Simulation summary

compound & space group & theory & formation enthalpy [eV atom⁻¹] & lab value \\
\hline
orthorhombic Cs$_{2}$ZnTi$_{2}$O$_{6}$ & C222$_{1}$ & r²SCAN & -2.7 & - \\
tetragonal K$_{3}$ZnF$_{5}$ & P4/mmm & r²SCAN & -2.9 & - \\
CrB-type CaSi & Cmcm & r²SCAN+rVV10 & -0.6 & formation enthalpy -99.21 kJ/mol (powder, 298 K, Knudsen effusion mass spectrometry and microbalance) \\
trigonal Ta$_{6}$N$_{2}$H & P-31m & r²SCAN & -0.7 & - \\
TaMoN & P4/nmm & r²SCAN & -0.9 & - \\
monoclinic calcium gallate (CaGa$_{2}$O$_{4}$) & P2/c & r²SCAN & -2.4 & - \\
orthorhombic DyNiGe$_{2}$ & Cmcm & r²SCAN & -0.8 & - \\
ZrPtGe & Pnma & r²SCAN & -1.1 & - \\
Na2SnCl6 & P312 & r²SCAN & -1.6 & - \\
trigonal NaSrPO$_{4}$ & P3m1 & r²SCAN & -2.9 & - \\
K3BiAs6Se12 & P-3 & r²SCAN+rVV10 & -0.5 & - \\
tetragonal Yb$_{2}$MgSi$_{2}$ & P4/mbm & r²SCAN+rVV10 & -0.6 & - \\